First-principles data

According to PBEsol, BaSrMn2O6 (P-6m2) (remark: not the ground state) has a ρ of 5.546 g/cm^3, an average nearest-neighbour interatomic distance of 2.074 Å, a lattice parameter a of 5.550 Å, a c lattice constant of 4.836 Å, an average distance from Ba to its 12 nearest neighbors of 2.880 Å and an average distance from Sr to its 12 nearest neighbors of 2.878 Å. At the PBE level, CaCu5-type lanthanum pentanickel (P6/mmm, #191) shows a magnetic moment of 0.24 μB/atom. According to LDA, a neutral Hf vacancy in a sheet of HfTe2 (36-atom cell) has a WF of 5.40 eV. At the PET-OMAD-S (machine-learned potential) level, Ge11Si (P3m1, #156) shows a single-crystal elastic constant C44 of 36.42 GPa. At the WC level, the (110) surface of zinc-blende SiGe (F-43m) (9.8 Å film, hydrogen-capped) shows a computed E_gap of 0.98 eV. Measurements on Si0.5Ge0.5 (alloy, amorphous) find an optical gap of 1.45 eV (film, hydrogenated a-Si,Ge:H, about 50 at.% Ge, glow discharge, Tauc plot). According to PBE, a (100) slab of NbWO4 (Cmmm, #65) (d_slab = 10.6 Å) has a WF of 4.52 eV. At the PBE level, indium incorporated on the silicon sublattice (In_Si) (next to 4 Co, 2 Pt and 2 Si) in CoPtSi2 (Pmc21, #26) (25% In doping) shows a DOS near EF (about ±0.4 eV) of 0.493 states/eV per atom. At the HSE06@PBE level, a two-dimensional structure of BiSbTe3 (R3m, #160) (thickness of 3 layers) shows a computed minimum direct band gap of 0.543 eV. At the PBEsol level, Hf2SnSiO8 (I-4m2, #119) shows a static εr of 38.2. According to PW91, a neutral lithium monovacancy (V_Li) (site 1 of 2) in Li2TaSbO6 (R3, #146) (40-site supercell) has a total spin magnetic moment of the cell of 1 Bohr magnetons and a largest local magnetic moment (spin contribution) of 0.065 Bohr magnetons. At the PBEsol level, the (001) surface of rutile MoO2 (P42/mnm) (5.4 Å film) shows a WF of 4.09 eV. Experiment gives MoO2 (P21/c) a work function of 5.9 eV (photoemission spectroscopy). According to RPBE, PtSTe (P-3m1, #164) has a DOS near EF (about ±0.4 eV) of 0.430 states/eV per atom. At the r²SCAN level, a (11-20) slab of β-moly disilicide (P6222, #180) (d_slab = 6.1 Å) shows a WF of 4.26 eV. In the lab, MoSi2 (I4/mmm) shows a work function of 4.5 eV (approximate mid-value of reported values). At the HSE06@PBE level, a (11-20) slab of LaAlH6 (R-3m, #166) (d_slab = 16.1 Å) shows a computed E_gap of 3.20 eV. According to PBE, manganese incorporated on the magnesium sublattice (Mn_Mg) (next to 4 In and 8 Mg) in Mg6AgIn (P4/mmm, #123) (sublattice concentration 1/24) has a lattice parameter a of 4.384 Å, a c lattice constant of 8.826 Å, an average bond length at the dopant site (12 nearest neighbors) of 3.087 Å and a change in cell volume per atom of -1.693 %. According to r²SCAN, Fe3Pt2Pd3Ni4 (P2/m) (remark: doubtful: it includes the strain energy of another functional's geometry) has a formation energy per atom of -0.17 eV atom⁻¹. According to LDA, a (001) slab of B1 lithium chloride (d_slab = 10.2 Å) has a conduction band minimum below the vacuum level of 1.61 eV. According to r²SCAN, B1 tantalum monocarbide has a V/N of 11.1 Å³ per atom. As measured, TaC (Fm-3m) has a volume of 11.04 Å³/atom (diffraction). At the PET-MAD-S 1.6 (machine-learned potential) level, MgHgZnTe3 (P3m1, #156) shows a lowest ω_opt(Γ) (< 0 if imaginary) of 24.27 cm-1. According to PW91, a (0001) slab of epsilon-indium sulphide (d_slab = 5.8 Å) has a conduction band minimum below the vacuum level of 4.42 eV. At the PBEsol+D3(BJ) level, a two-dimensional structure of ordered GaSe0.5S0.5 (P-3m1, #164) (thickness of 4 layers) shows an ionization potential of 5.50 eV. According to SevenNet-0 (machine-learned potential), BaSrTiNbO6 (Pmmm, #47) has a V/N of 13.4 Å³ per atom. According to PBEsol, the (11-20) surface of In2PSb (R3m) (4.4 Å film) has a conduction band minimum below the vacuum level of 3.65 eV. At the SevenNet-l3i5 (machine-learned potential) level, HfZrTiN3 (Imm2) shows a bulk modulus B of 251 GPa. At the PBEsol level, a two-dimensional structure of boron nitride (P-6m2, #187) (1L nanosheet) shows a conduction band minimum below the vacuum level of 1.45 eV. When BN (cubic, F-43m) is measured, the electron affinity is -0.3 eV. At the LDA level, SnSi7GeC7 (R3m, #160) shows a G_Hill of 123.5 GPa, a Hill-averaged Young's modulus of 301.6 GPa, a largest normal-mode wavenumber at the simulation cell's Brillouin-zone center of 756.6 cm-1, an alloy formation enthalpy from the I-4m2 parent compounds SnSi7Ge8 and SnSi7C8 of 275.8 meV per atom, a ν (Hill average) of 0.222 and a theoretical Vickers hardness (Hv, empirical model) of 18.64 GPa. According to r²SCAN, the (010) surface of α-V2O5 (Pmmn) (5.8 Å film) has a surface energy γ of 0.78 J/m2. According to PBEsol, a sheet of SnGeS2TeSe (remark: doubtful: the cell and its end members may not have kept one structure) has a mixing energy relative to isostructural SnGeS2Se2 and SnGeS2Te2 sheets of 13.89 meV per atom. At the SevenNet-0 (machine-learned potential) level, a two-dimensional structure of tantalum(IV) sulfide (R-3m, #166) (1L nanosheet) (remark: doubtful: it includes the strain energy of another functional's geometry) shows a formation energy per atom of -1.03 eV atom⁻¹. According to optB88-vdW, a two-dimensional structure of Mg2H2O3 (P-3m1, #164) (1L nanosheet) has a computed E_gap of 3.35 eV. At the PBE+D3(BJ) level, the (11-20) surface of wurtzite CdTe (P63mc) (4.7 Å film) shows a computed minimum direct band gap of 2.423 eV. Measurements on CdTe (P63mc) find a band gap of 1.47 eV (film, UV-Vis absorption). According to r²SCAN+D4, a two-dimensional structure of Cd3Br4Cl2 (P-1, #2) (thickness of 2 layers) has an ionization potential of 7.70 eV.